Formula & Space group & Method & Remark & Result & expt. \\
\hline
AlB2-type vanadium diboride & - & vdW-DF-cx & - & magnetic moment 0.00 μ_B/atom & - \\
α-niobium dioxide & I4₁/a & GGA-PBEsol & - & incompressibility 227 GPa & bulk modulus 236 GPa (distorted rutile (alpha), single crystal, ultrasonic measurements) \\
half-Heusler TiNiSn & F-43m & vdW-DF3-opt2 & - & incompressibility 132 GPa & bulk modulus 124.9 GPa \\
211 MAX phase AlNb₂C & - & r²SCAN, harmonic & the same as without the splitting, since it is a metal in r²SCAN & maximum phonon frequency at Γ with the non-analytical term correction 634 1/cm & - \\
OsTe2 & Pa-3 & B3LYP & - & a 6.525 Å & a = 6.38 Å (C2 (pyrite type), diffraction) \\
D022 Ni₃V & - & PBE+D3 & - & a 3.488 Å; cell parameter along the c axis 7.125 Å & a = 3.543, c = 7.221 Å \\
rhombohedral titanium(III) fluoride & - & GGA-PBE & - & formation enthalpy -3.35 eV/atom & formation enthalpy -343.1 kcal/mol (298 K) \\
2H-tungsten diselenide & - & PBE0 & - & V/N 23.0 Å³ per atom & volume 20.26 Å³/atom (diffraction) \\
GdCd₄O₁₀B₃ & Cm & LAK & - & magnetic moment 0.39 μ_B/atom & - \\
europium & Im3̄m & r²SCAN+D3 & - & site-resolved spin magnetic moment of Eu 7.27 μB & Eu (phase not stated): ordered moment 5.9 μB (for Eu, 4.2 K, neutron diffraction) \\
corundum-type titanium sesquioxide & R3̄c & r²SCANh & in its own antiferromagnetic order & magnetic moment 0.00 μ_B/atom & - \\
Sn₂Hg₃K₂S₈ & Aea2 & GGA-PBE & - & formation enthalpy -0.54 eV/atom & - \\
full-Heusler AlVMn₂ & - & revTPSS & - & V/N 12.0 Å³ per atom & - \\
FeSi-type AlPt & - & rVV10 & - & V/N 15.2 Å³ per atom & - \\
Bi₂Ge₃O₉ & P6₃/m & LAK & - & polycrystalline shear modulus G 36.1 GPa; orientation-averaged Young's modulus 87.2 GPa; ν (polycrystalline) 0.208; C11 106 GPa; C12 23.1 GPa; C13 27.8 GPa & - \\
bismuth selenoiodide & Pnma & HSE06+D3 & - & formation enthalpy -0.47 eV/atom & formation enthalpy -102.4 kJ/mol (powder, 298 K, EMF with an ionic-liquid electrolyte) \\
hexagonal close-packed rhenium & - & r²SCAN+rVV10 & - & V/N 14.6 Å³ per atom & volume 14.71 Å³/atom (diffraction) \\
SnAu₂K₂S₄ & P1̄ & r²SCAN+D4 & - & theoretical direct band gap 2.30 eV & - \\
KSi₂P₃ & C2/c & BLYP & - & formation enthalpy -0.39 eV/atom & - \\
palmierite-type strontium orthophosphate & - & revPBE & - & theoretical direct band gap 5.53 eV & - \\
YAG (Y3Al5O12) & Ia-3d & PBE+D3 & - & electronic contribution to the dielectric constant 3.63 & electronic permittivity 3.5 (garnet) \\
barium hexaboride & Pm3̄m & LAK & - & formation enthalpy -0.48 eV/atom & formation enthalpy -79.6 kcal/mol (298 K) \\
InNaSe₂ & R3̄m & RPBE & - & V/N 26.0 Å³ per atom & volume 23.79 Å³/atom (diffraction) \\
cubic thallium cadmium sulfate & - & SCAN & - & a 10.368 Å & a = 10.385 Å (langbeinite) \\
cotunnite-type calcium hydride & Pnma & HSEsol & - & theoretical direct band gap 4.75 eV & - \\
karrooite (MgTi2O5) & Cmcm & r²SCAN0 & - & C33 293 GPa; C44 90.0 GPa; C66 59.8 GPa & - \\
Ce₁₅B₈N₂₅ & R3̄c & HSE06 hybrid DFT & - & theoretical direct band gap 0.58 eV & - \\
H-phase Ti₂CS & - & r²SCAN0 & - & V/N 12.2 Å³ per atom & volume 12.49 Å³/atom (diffraction) \\
tetragonal potassium dioxide & - & r²SCAN+D4 & - & site-resolved spin magnetic moment of O 0.32 μB & - \\
VNa₃B₆O₁₃ & P2₁2₁2₁ & GGA-PBEsol & - & theoretical direct band gap 3.51 eV & - \\
tungsten telluride & Pmn2₁ & rev-vdW-DF2 & without LO-TO splitting & ω_max(Γ) 231 1/cm & - \\
inverse spinel magnesium ferrite & Imma & r²SCAN+D3 & D3 may have made this false & polycrystalline shear modulus G 82.6 GPa; orientation-averaged Young's modulus 216 GPa; ν (polycrystalline) 0.307 & MgFe2O4 (alloy, Fd-3m): shear modulus 80.1 GPa (ultrasonics at 300 MPa) \\